When zinc-blende titanium(IV) carbide is calculated with GGA-PBEsol, the lattice constant a is 4.687 Å, the density is 3.863 g/cm³, the mean distance to the nearest neighbour is 2.029 Å and the mean distance from Ti to its 4 nearest neighbours is 2.029 Å. In experiments on TiC (cubic, Fm-3m), the density is 4.93 g/cm³ (293 K).
We ran GGA-PBEsol on the (001) facet of eta-Ta2N3 (8.1 Å thick film) and found that its surface energy is 2.9 J/m².
We ran GGA-PBEsol on a (010) film of HfO2 (about 8 Å thick) and found that its calculated smallest direct gap is 1.959 eV.
We ran PET-MAD-S 1.6 (machine-learned potential) on neutral W on the Mo site (W_Mo) in ordered W0.5Mo0.5SeTe (P-6m2, #187) (24-atom supercell, elemental reference states) (remark: doubtful: it includes the strain energy of another functional's geometry) and found that its formation energy is 0.7 eV.
We ran vdW-DF-C09 on B incorporated on the C sublattice (B_C) in Y2CH2 (P-3m1, #164) (substitution level 1/6) and found that its density of states within about 0.4 eV of the Fermi level is 0.329 states/eV per atom.
When the (010) surface of Ga2S2Se (Cc) (13.1 Å film) is calculated with rev-vdW-DF2, the electron affinity is 4.8 eV.
We ran GGA-PBEsol on neutral S on the Mo site (S_Mo) in MoReS2Te2 (Imm2, #44) (24-atom supercell, elemental reference states) and found that its formation energy is 3.1 eV.
We ran PBEsol+D3 on a 2D slab of ordered BiSbSe0.5TeS1.5 (remark: doubtful) and found that its electron affinity is 4.8 eV.
We ran SevenNet-l3i5 (machine-learned potential) on the (111) facet of bcc elemental potassium (9.0 Å thick film) and found that its surface energy is 0.0 J/m². Measurements on K (bcc, Im-3m) find a mean surface energy of 0.149 J/m².
We ran GGA-PBEsol on a (100) film of WGeSi (about 8 Å thick, with Ti for the outermost Ge) and found that its density of states within about 0.2 eV of the Fermi level is 0.575 states/eV per atom.
When As incorporated on the Si sublattice (As_Si) in LaRuSi (P4/nmm, #129) (substitution level 1/8) is calculated with r²SCAN, the lattice constant a is 4.244 Å, the lattice constant c is 7.195 Å, the mean distance from the doped site to its 4 nearest neighbours is 2.509 Å and the change in volume per atom is -0.023 %.
We ran LDA on HfAlN (Pmn21, #31) and found that its density of states within about 0.4 eV of the Fermi level is 0.254 states/eV per atom.
We ran GFN1-xTB (tight binding) on InGaAl4P6 (C222, #21) and found that its longitudinal speed of sound in a polycrystal is 6.279 km/s, its transverse speed of sound in a polycrystal is 3.418 km/s and its elastic Debye temperature is 403.0 K.
We ran GFN1-xTB (tight binding) on ordered Sn0.375Ge0.625 (Amm2, #38) and found that its volume is 26 Å³ per atom.
When As incorporated on the Ge sublattice (As_Ge) in ordered Ge0.125Si0.875 (Amm2, #38) (substitution level 1/4) is calculated with r²SCAN (remark: doubtful), the substitution energy is 0.4 eV.
When neutral Se on the C site (Se_C) in MgPbCSe (R3m, #160) (28-atom supercell) is calculated with GGA-PBEsol, the density of states within about 0.4 eV of the Fermi level is 0.226 states/eV per atom.
We ran r²SCAN on HfTa2C3 (Immm, #71) and found that its formation energy is -0.9 eV per atom.
We ran WC on the (100) surface of Ga3AsSb2 (Imm2) (4.2 Å film) and found that its electron affinity is 3.7 eV.
We ran r2SCAN+rVV10 on Ti3Nb2C2N3 (Imm2, #44) (remark: doubtful: it includes the strain energy of another functional's geometry) and found that its formation energy is -1.4 eV per atom.
We ran GGA-PBEsol on Cu substituting for Mn in MnFeTi2O6 (R3) (1 in 4) and found that its density of states within about 0.4 eV of the Fermi level is 0.337 states/eV per atom, its spin polarisation near the Fermi level is -86.00 %, its net spin moment of the cell is 2 μB and its largest spin moment on one atom is 3.481 μB.
We ran GGA-PBEsol on the (11-20) facet of AlBN2 (P3m1, #156) (8.6 Å thick film) and found that its calculated band gap is 2.7 eV.
We ran GGA-PBE on NaAlGe (P4/nmm) and found that its lattice constant a is 4.191 Å and its lattice constant c is 7.448 Å. Measurements on NaAlGe (P4/nmm) find a = 4.163, c = 7.415 Å (anti-PbFCl type, tetragonal, XRD).
When neutral Mn on the Li site (Mn_Li) (site 2 of 3) in layered Li2MnO3 (36-atom supercell, elemental reference states) is calculated with LDA, the formation energy is 2.7 eV.
When the (001) facet of Hf2S3O (P21, #4) (6.6 Å thick film) is calculated with HSE06@PBE, the calculated smallest direct gap is 2.693 eV.